{"formula": "epsilon-diindium trisulfide", "xc": "DFT (PBE)", "lowest zone-centre optic mode frequency (negative when imaginary) [cm-1]": 59.21}
{"formula": "wurtzite boron monophosphide", "experiment": "BP (zinc blende, F-43m): highest zone-centre phonon = 794 cm⁻¹ (300 K, Raman scattering)", "xc": "DFT-LDA", "remark": "without LO-TO splitting", "highest optical phonon frequency at Γ [cm-1]": 817}
{"formula": "TaIrO4", "sg": "P21/c", "xc": "DFT (PBE)", "V/N [Å3/atom]": 11}
{"formula": "La2SSe2", "sg": "#187", "case": "ε_biax = +2.4% in the (10-10) plane", "xc": "WC", "theoretical min. direct gap [eV]": 1.512}